Simulation summary

At the PBE level, cubic Fe2HfO4 (Fd-3m, cubic) shows a volume of 12 Å^3/atom.
At the PBE level, monoclinic Cd5STe4 (Cm, monoclinic) shows a volume of 34 Å^3/atom.
According to r²SCAN, tetragonal Ba4Zr2HfTiO12 (I4mm, tetragonal) has a volume of 14 Å^3/atom.
At the PBE+D3(BJ) level, monoclinic Sn2S3Se (C2/m, monoclinic) shows a volume of 23 Å^3/atom.
At the PBE level, monoclinic TaWSi4 (C2/m, monoclinic) shows a volume of 14 Å^3/atom.
According to PBE+D3(BJ), ZrSnSe4 (P2/m) has a volume of 25 Å^3/atom.
In the lab, Mg2As2O7 (C2/m) shows a volume of 11.77 Å³/atom (diffraction). At the PBEsol level, thortveitite-type Mg2As2O7 shows a volume of 12 Å^3/atom.
Measurements on SrH2 (Pnma) find a volume of 14.93 Å³/atom (293 K, diffraction). According to r²SCAN, cotunnite-type SrH2 (Pnma, orthorhombic) has a volume of 15 Å^3/atom.
When NiFe (P4/mmm) is measured, the volume is 11.49 Å³/atom (diffraction). According to EAM (force field), orthorhombic NiFe (Cccm, orthorhombic) has a volume of 11 Å^3/atom.
Experiment gives NaRuO2 (R-3m) a volume of 10.84 Å³/atom (diffraction). At the PET-OMat-S (machine-learned potential) level, O3-NaRuO2 shows a volume of 11 Å^3/atom.
Experiment gives KO3Cl (P21/m) a volume of 17.05 Å³/atom (diffraction). According to LDA, KO3Cl phase II has a volume of 15 Å^3/atom.
At the PET-OMat-S (machine-learned potential) level, monoclinic HfZrTi2Si4Ge4 (P2, monoclinic) shows a volume of 16 Å^3/atom.
At the PBE level, trigonal InAlSbAs (P3m1, trigonal) shows a volume of 30 Å^3/atom.
According to PBE+D3(BJ), triclinic Na2BaSnO4 (P-1, triclinic) has a volume of 16 Å^3/atom.
According to r²SCAN, orthorhombic Th2CeO6 (Immm, orthorhombic) has a volume of 14 Å^3/atom.
According to PET-OMat-S (machine-learned potential), monoclinic W2MoGe2Si4 (C2/m, monoclinic) has a volume of 14 Å^3/atom.
In experiments on FeB (Pnma), the volume is 8.23 Å³/atom (300 K, diffraction). At the PBEsol level, FeB (Pnma) shows a volume of 8 Å^3/atom.
At the PBEsol level, KNaTaNbO6 (F-43m) shows a volume of 12 Å^3/atom.
At the MACE-MPA-0 (machine-learned potential) level, monoclinic TiVGeSi3 (C2, monoclinic) shows a volume of 14 Å^3/atom.
When InN (P63mc) is measured, the volume is 15.39 Å³/atom (diffraction). According to PET-OMat-S (machine-learned potential), zincblende InN has a volume of 16 Å^3/atom.
At the LDA level, monoclinic Cd4SeS2Te (Pm, monoclinic) shows a volume of 27 Å^3/atom.
According to MACE-MPA-0 (machine-learned potential), orthorhombic CrFeRh2 (Pmmm, orthorhombic) has a volume of 13 Å^3/atom.
At the PBE level, rhombohedral VTaC2 (R-3m, rhombohedral) shows a volume of 10 Å^3/atom.
According to PBEsol, zincblende SiGe has a volume of 21 Å^3/atom.